Calculated properties

[PBEsol] hexagonal V₄GaSnC₂ in P-6m2 (remark: without LO-TO splitting): top zone-centre optical mode = 698 cm^-1
[LC-ωPBE] InGaZnO4 in R3m, -1.5% uniaxial strain along [11-20]: calculated minimum direct band gap = 8.448 eV, E_strain = 1.565 meV atom⁻¹, applied uniaxial stress (σ > 0 for tension) = -2.898 GPa; vs observed: unstrained InGaZnO4 (R-3m): band gap 3.27 eV (powder, optical gap)
[PET-MAD-S 1.6 (machine-learned potential)] NiPdAg2O4 in P2/m, +2% biaxial strain in the (001) plane (remark: without LO-TO splitting): top zone-centre optical mode = 667 cm^-1
[HSE06] ZrNbN2 in P-6, on the lattice of ZrWN2: DOS near E_F (about ±0.4 eV) = 0.319 states/eV per atom